Computed values

CsCl-type CuZr was studied in PBE (remark: doubtful), where its magnetic moment equals 0.10 μ_B/atom.

Within PBE, Mn2Sb (space group P4/nmm) (remark: not the ground state) is found to have a magnetic moment of 1.67 μ_B/atom. Measurements on it find a net moment of 0.58 μB/atom (roughly, on a bulk sample).

K2Ti4Mn2O13 (space group C2/m) was studied in PBE+U, where its magnetic moment equals 0.29 μ_B/atom.

FeNiCdZn (space group Pmm2) (+2.4% biaxial strain in the (001) plane) was studied in LDA, where its magnetic moment equals 0.75 μ_B/atom.

CoCuAl (space group Imma) was studied in PBEsol, where its magnetic moment equals 0.29 μ_B/atom.

FeTaSe4 (space group P-6m2) was studied in rev-vdW-DF2, where its magnetic moment equals 0.24 μ_B/atom.

Within r²SCAN, CsNiI₃ (space group P6₃/mmc) is found to have a magnetic moment of 0.00 μ_B/atom.

Within PBEsol, DyLaNi2C4 (space group Amm2) (-1.2% biaxial strain in the (001) plane) is found to have a magnetic moment of 0.59 μ_B/atom.

Within PBE, Bi2RuFeO6 (space group Pmm2) (remark: doubtful) is found to have a magnetic moment of 0.33 μ_B/atom.

CrFeHgZn (space group P4mm) (under 8 GPa) was studied in PBE (remark: not the ground state), where its magnetic moment equals 1.31 μ_B/atom.

ScAu₂FeO₄ (space group C2/m) (ε_biax = -0.5% in the (001) plane) was studied in PBE0, where its magnetic moment equals 0.00 μ_B/atom.

Within PBE+U, RbFeGaF₆ (space group Imma) is found to have a magnetic moment of 0.00 μ_B/atom.

Within PBE, MnSn₂ (space group I4/mcm) (remark: doubtful) is found to have a magnetic moment of 0.75 μ_B/atom.

Within LDA, WTi₃O₈ (space group C2/m) (ε_biax = +2% in the (001) plane) is found to have a magnetic moment of 0.00 μ_B/atom.

perovskite RbMnF3 (space group Pm-3m) was studied in PBE+U, where its magnetic moment equals 0.00 μ_B/atom.

ZnMn2Te4 (space group Fd-3m) was studied in PBE, where its magnetic moment equals 1.12 μ_B/atom.